Formula & Space group & System & experiment & Theory & Remark & Result \\
\hline
a-SiO2 with an OH site density of 4.1 sites/nm² & - & methanethiol adsorbed, simulation cell cross-section 1.45 nm² & - & rev-vdW-DF2//r²SCAN+rVV10 & not checked against measurements; one patch of a glass that a learned potential made; the slab has a lower form & ΔE_ads for the molecularly adsorbed state (negative = stable) -0.67 eV \\
the aqueous oxidation of the Ga-As bond of Ga(OH)2(H2O)-AsH2 (a cluster model of GaAs) by H2O2 & - & 3 further explicit waters, etchant at 1 mol/L, multistep oxidation & - & r²SCAN-D4/SMD//B3LYP-D4 & this method missed its lab check; the change with temperature is unreliable; B3LYP-D4 and ωB97M-V disagree, so the saddle may be misplaced; the metal has fewer neighbors than in many solids, so may react far more easily than its film; the metal may hold too few waters; ωB97M-V's barriers on metals are below measured ones & decadic logarithm of the Eyring–Polanyi rate per bond in s⁻¹ at 80 °C with etchant at 1 mol dm⁻³ 3.6 \\
diamond cubic Si & - & (Te(Si)–H(i)) defect complex, q = +1, C3v & - & RPBE at r²SCAN's lattice & - & defect bond length d_H-Si from a single-k-point calculation in the 64-site supercell 1.548 Å \\
clean Cu(111) & - & full inhibitor layer of acetic acid (bound by AcOH → C2H3O2* + ½ H2), surface cell area 1.48 nm², 6.7 molecules nm⁻² & - & optB88-vdW//r²SCAN+rVV10 & r2SCAN+rVV10 missed its lab check on layers' densities and losses & average reaction energy per molecule -0.72 eV; ΔE_rxn for re-adsorbing the most weakly bound molecule -0.71 eV \\
isolated neutral P–As atom pair & - & lowest-energy spin-unrestricted solution found & - & scalar-relativistic r²SCAN & - & total spin squared ⟨S²⟩ at an interatomic distance of 1.1 Å 0.00; total spin squared ⟨S²⟩ at an interatomic distance of 1.2 Å 0.00; total spin squared ⟨S²⟩ at an interatomic distance of 1.3 Å 0.00; total spin squared ⟨S²⟩ at an interatomic distance of 1.4 Å 0.00; total spin squared ⟨S²⟩ at an interatomic distance of 1.5 Å 0.00; total spin squared ⟨S²⟩ at an interatomic distance of 1.6 Å 0.00 \\
interstitial hydrogen close to the interface of a HfO2/SiO2 bilayer on (001)-oriented Si0.75Ge0.25 biaxially strained to the Si lattice constant & - & 6.6 Å into the Si0.75Ge0.25 from interface 4, the lower (001) face of Si0.75Ge0.25 against SiO2, bonded to 2 Si at charge +1, bonded to 1 Si at charge -1, Fermi level at the VBM of Si0.75Ge0.25, against H2 molecules & - & HISS & one site in one model; not checked against measurements & formation energy (q = +1) 0.93 eV; formation energy (q = 0) 1.85 eV; formation energy (q = -1) 2.42 eV \\
hydroxylated monoclinic ZrO2(-111), with 4.5 bridging OH per nm² & - & band of the O-H stretch of OH bonded to two Zr (5 modes per cell) at the reacting site before the step O-H* + HfCl4 → O-HfCl3* + HCl, 1.3 nm² cell & - & r²SCAN+rVV10 & not checked against measurements & integrated IR absorption intensity per cell, polarised along the surface normal 37 km/mol \\
m-HfO2(001) surface hydroxylated with 7.6 bridge-bonded OH per nm² & - & reaction O-H* + Sn(NMe2)4 → O-Sn(NMe2)3* + HNMe2 (first ligand exchange), periodic surface cell, 1.06 nm² & - & RPBE//r²SCAN+rVV10 & r2SCAN+rVV10 missed its lab check on barriers; a barrierless path may exist; crowded by its periodic images & activation barrier from the adsorbed state 0.04 eV; ΔETS with reactants at infinite separation as reference 1.23 eV; reverse reaction barrier relative to the adsorbed product state 0.23 eV \\
aluminum on the gallium site with added hydrogen near the interface of a-Al2O3 on a-InGa3Zn2O8 & - & 2.1 Å into the a-InGa3Zn2O8 from interface 1 & - & DFT-r2SCAN & one site in one model; not checked against measurements & dissociation energy for release of a free H atom, EF = E_VBM of a-InGa3Zn2O8 4.67 eV; binding energy Eb referenced to an isolated H atom, positive for a bound state, for the Fermi level at the middle of the amorphous InGa3Zn2O8 band gap 3.81 eV; H binding energy with EF at the conduction band edge of a-InGa3Zn2O8 (free-atom reference, positive = bound) 2.96 eV \\
reaction Ru(EtCp)(dmpd)* → Ru(EtCp)* + dmpd* on Ru(0001) precovered with 10.1 H per nm² & - & 1.59 nm² cell, dmpd: 2,4-dimethylpentadienyl & - & harmonic transition-state theory on rev-vdW-DF2 & this method missed its lab check on clean surfaces' barriers; the search may have missed a lower arrangement of the layer; any barrier to entering the layer is left out; only an estimate, as no saddle converged; may be too fast, as any rise to the separated fragments isn't counted; further bonds break past the saddle & log10 of the reactive sticking coefficient at 300 °C, neglecting site blocking by the layer 0.0 \\
NbSiAs & P4/nmm & r2SCAN structure & - & r²SCAN+SOC + Boltzmann transport with a constant mean free path & not checked against measurements & orbital magnetoresistance with the field perpendicular to the current (three-axis average, field × mean free path = 100 T nm) 5.0 %; orbital magnetoresistance with the field perpendicular to the current (three-axis average, field × mean free path = 1000 T nm) 160 %; orbital Δρ/ρ (B ∥ I, three-axis average, Bℓ = 100 T nm) 1.7 %; orbital Δρ/ρ (B ∥ I, three-axis average, Bℓ = 1000 T nm) 23 % \\
bare W(110) vs. a-SiO2 (4.1 OH/nm²) & - & initial uptake of tetraisopropoxohafnium after the inhibitor (dimethylamino)trimethylsilane (100 Pa; a full layer wherever it stays), precursor supplied at 10 Pa & - & transition-state theory on rev-vdW-DF2//r²SCAN+rVV10 (no better than guessing on published processes) & this method missed its lab check on sticking probabilities; first steps on ideal surfaces, not a film's selectivity; one patch of a glass that a learned potential made; the slab has a lower form; this approach missed its lab check on selectivity; uptake on SiO2 may be too high; uptake on W(110) may be too high & log10 of the uptake selectivity for W(110) over SiO2 (ratio of rates) at 150 °C 3.4; log10 of the uptake selectivity for W(110) over SiO2 (ratio of rates) at 250 °C 2.7 \\
cyclo[C(CH2CH3)(SiCl)CHCHCHCH]* → cyclo[C(CH2CH3)(Si)CHCHCHCH]* + Cl* on Ru/Si-terminated CsCl-type RuSi(110) & - & - & - & rev-vdW-DF2 & this method missed its lab check & forward barrier Ea,fwd, referenced to the adsorbed reactant 0.86 eV \\
CrB-type ZrAl & - & - & a = 3.353, b = 10.866, c = 4.266 Å (on the paper's own axes) & DFT-PBEsol & - & lattice constant a 3.3218 Å; b lattice parameter 10.8517 Å; unit cell dimension c 4.2612 Å \\
(Al, H) co-doped rutile TiO2 (1 Ti-site Al and 1 interstitial H in 8 f.u.) & - & most stable ordering in the search, (001) layer under -2% equibiaxial strain, P1 phase, a ≤ b along the ideal rutile axes & - & DFT-PBEsol & the same calculation in PBEsol on the r2SCAN+rVV10 structure missed its lab check & high-frequency dielectric constant along a 6.57; relative permittivity at optical frequencies for E ∥ b 6.66; ε∞ along c 7.48 \\
interstitial O near the interface of SiO2 on Si(001) under 1.5% biaxial compression & - & 6.0 Å into the amorphous SiO2 from interface 1, bonded to 2 Si at charge 0, bonded to 2 Si at charge -2, Fermi level at the VBM of Si, against O2 molecules & - & DFT-HSE06 & one site in one model; probably a metastable form; not checked against measurements & formation energy (q = -1) 1.86 eV \\